Formula  Space group  System  Functional  Remark  Volume [Å^3/atom]  observed
hexagonal AuIn2Sn intermetallic  P-6m2, #187  -  MACE-MPA-0 (machine-learned potential)  -  25.1  -
cubic Ta3Au intermetallic  Fm-3m, #225  -  PW91  -  18.0  Ta3Au (Pm-3n): volume = 17.78 Å³/atom (diffraction)
wurtzite BeO  -  -  DFT-PBEsol  -  6.9  volume = 6.90 Å³/atom (diffraction)
tetragonal TaP (tantalum phosphide)  I4_1md, #109  -  PET-OMAD-S (machine-learned potential)  -  15.4  -
hexagonal AgCu2Sn intermetallic  P-6m2, #187  -  PET-OMat-S (machine-learned potential)  -  18.3  -
tetragonal YScP2O8  I-4m2, #119  -  DFT (LDA)  -  10.8  -
tetragonal LiLa intermetallic  P4/mmm, #123  -  PET-OMAD-S (machine-learned potential)  -  27.8  -
rhombohedral KLaO2 (potassium lanthanum oxide)  R-3m, #166  -  PET-OMAD-S (machine-learned potential)  -  18.0  volume = 18.49 Å³/atom (diffraction)
cubic BeTe (beryllium telluride)  F-43m, #216  -  GFN1-xTB (tight binding)  -  21.4  -
HfCl2  Fm-3m  -  MACE-MPA-0 (machine-learned potential)  -  20.1  -
TaTiSi  P3m1  -  DFT (r2SCAN)  -  16.6  -
β-GaN  -  -  PET-OMAD-S (machine-learned potential)  -  11.4  GaN (P63mc): volume = 11.52 Å³/atom (diffraction)
hexagonal LaAuGe (lanthanum gold germanide)  P6_3mc, #186  (0001)-plane biaxial strain: +0.75%  PET-MAD-S 1.6 (machine-learned potential)  doubtful  24.1  unstrained LaAuGe (P63mc): volume = 23.45 Å³/atom (diffraction)
PbNb2O6  P-31m  -  DFT (r2SCAN)  -  14.5  PbNb2O6 (R3m): volume = 13.62 Å³/atom (diffraction)
CsCl-type IrAl  -  -  PET-OMAD-S (machine-learned potential)  -  13.4  -
trigonal SrAs2O6  P-31m, #162  -  DFT-PBEsol  -  12.6  -